DFT results

[DD-r²SCANH] Hg2Mo2O7 (mercury molybdenum oxide) (space group P-1), Cd-for-Hg substitution (Cd_Hg) (site 2 of 2), sublattice concentration 1/8: calculated largest gap near EF = 3.539 eV, calculated HOMO-LUMO energy gap ΔEHL = 3.539 eV
[HSE06+D3(BJ)] Ga7 In1 Se5 Te3 (space group P3m1), P-for-Se substitution (P_Se) (site 3 of 5), sublattice concentration 1/15: calculated largest gap near EF = 0.440 eV, calculated HOMO-LUMO energy gap ΔEHL = 0.000 eV
[BEEF-vdW] CuFeI4 (copper iron iodide) (space group C2): calculated largest gap near EF = 0.513 eV, calculated HOMO-LUMO energy gap ΔEHL = 0.513 eV
[DD-RSH-CAM] Mg3MoO6 (magnesium molybdenum oxide) (space group R-3), neutral Mg self-interstitial (Mg_i), 40-atom simulation cell (remark: doubtful): calculated largest gap near EF = 3.092 eV
[HSE06 hybrid DFT] RbMg4Sb3 (rubidium magnesium antimonide) (space group R-3m), neutral missing Mg atom (V_Mg) (3-fold site), 32-atom simulation cell: calculated largest gap near EF = 0.722 eV, calculated HOMO-LUMO energy gap ΔEHL = 0.000 eV
[HSE06 hybrid DFT] K5AuCl4 (space group C2/m): calculated largest gap near EF = 3.979 eV, calculated HOMO-LUMO energy gap ΔEHL = 3.979 eV
[PBE0] hexagonal beta-CuCNS: calculated largest gap near EF = 3.942 eV, calculated HOMO-LUMO energy gap ΔEHL = 3.942 eV [observed: band gap = 3.6 eV]
[HSE06 hybrid DFT] RbK3Cu2As2 (space group Pm), Ag substituting for Cu, 1 in 8: calculated largest gap near EF = 1.752 eV, calculated HOMO-LUMO energy gap ΔEHL = 1.752 eV
[HSE06+D3(BJ)] Mo1 S1 Se3 W1 (space group R3m), Cl-for-S substitution (Cl_S), sublattice concentration 1/4: calculated largest gap near EF = 0.733 eV, calculated HOMO-LUMO energy gap ΔEHL = 0.000 eV
[r²SCAN+D3(BJ)-ATM] As3 Be2 P1 Si2 (space group C2), Ge-for-As substitution (Ge_As) (site 2 of 2), sublattice concentration 1/24: calculated largest gap near EF = 1.054 eV, calculated HOMO-LUMO energy gap ΔEHL = 0.000 eV
[HISS] intermetallic HfZr2Ni4Bi4 (space group Fmm2), neutral missing Ni atom (V_Ni), 33-atom simulation cell: calculated largest gap near EF = 0.389 eV, calculated HOMO-LUMO energy gap ΔEHL = 0.389 eV
[DD-r²SCANH] ZnSnGe2O7 (space group C2), neutral O vacancy (site 1 of 4), 33-atom cell: calculated largest gap near EF = 4.669 eV, calculated HOMO-LUMO energy gap ΔEHL = 4.669 eV